{"compound": "ZrAgAl", "space_group": "P-62m, #189", "method": "PBEsol", "compression modulus [GPa]": 124}
{"compound": "YGaCO", "space_group": "R-3m, #166", "method": "r2SCAN", "compression modulus [GPa]": 158}
{"compound": "HfTiO4", "space_group": "Pm, #6", "method": "MACE-MPA-0 (machine-learned potential)", "compression modulus [GPa]": 169, "experiment": "HfTiO4 (columbite-type (alpha-PbO2), disordered cations, Pbcn): bulk modulus = 147 GPa (ceramic, 300 K, high-pressure x-ray diffraction)"}
{"compound": "C6H14P4O4Te2", "space_group": "P-1", "method": "rVV10", "compression modulus [GPa]": 11}
{"compound": "Si3Bi4", "space_group": "P-43m, #215", "method": "PBEsol", "compression modulus [GPa]": 43}
{"compound": "MgGeTeO6", "space_group": "P312", "method": "HSE06", "compression modulus [GPa]": 138}
{"compound": "MgHfF6", "space_group": "P-31c, #163", "method": "SevenNet-0 (machine-learned potential)", "compression modulus [GPa]": 32}
{"compound": "ZnHg4S2Se3", "space_group": "Imm2", "method": "Stillinger-Weber (force field)", "compression modulus [GPa]": 60}